perovskite HoCoO3 | r2SCAN+U, with Ho³⁺ and U = 5 eV | calculated energy gap 1.92 eV
austenitic Ni2MnGa | BLYP | length of lattice vector a 5.899 Å [experiment: a = 5.822 Å (L2_1, single crystal)]
YbTe in Fm-3m | AM05 | B_0 43 GPa [experiment: bulk modulus 46 GPa]
baddeleyite-type HfO2, using the r²SCAN-relaxed structure | LC-ωPBE | calculated minimum direct band gap 11.40 eV [experiment: smallest direct gap 5.61 eV (monoclinic, powder, 300 K, diffuse reflectance)]